Calculated properties

According to DFT-PBEsol, antiperovskite Rb3OBr has a volume of 32.4 Å³ per atom.

At the vdW-DF3-opt2 level, Na2LaScSeS3 (Pm) (+1% biaxial strain in the (010) plane) shows a volume of 23.6 Å³ per atom.

According to AM05, AgZn2InSe4 (I-42m) has a volume of 25.6 Å³ per atom.

At the DFT (LDA) level, LiAgAl2Te4 (I-4) shows a volume of 28.6 Å³ per atom.

At the DFT-r2SCAN level, In7P4Sb3 (R3m) shows a volume of 29.6 Å³ per atom.

According to DFT-HSE06, rhombohedral potassium hexafluoroiridate(V) (R-3m) has a volume of 16.2 Å³ per atom.

At the r2SCAN+D3(BJ) level, monoclinic Sb4Se4TeS (P2/m) (-0.5% isotropic strain within the (001) plane) shows a volume of 27.4 Å³ per atom.

According to AM05, YScAu (I4mm) has a volume of 23.3 Å³ per atom.

At the MACE-MPA-0 (machine-learned potential) level, tetragonal Sc2GeSi2 (P4/mbm) shows a volume of 18.0 Å³ per atom.

According to DFT-HSE06, tetragonal monostrontium ruthenate (I4/mcm) (-2% strain applied along the [001] axis) has a volume of 11.9 Å³ per atom. In experiments on unstrained SrRuO3 (Pnma), the volume is 12.08 Å³/atom (diffraction).

At the DFT-r2SCAN level, WAlSe4 (Cmmm) shows a volume of 22.5 Å³ per atom.

At the r2SCAN-L level, tetragonal TiTaNb2Ge2 (P4mm) shows a volume of 17.1 Å³ per atom.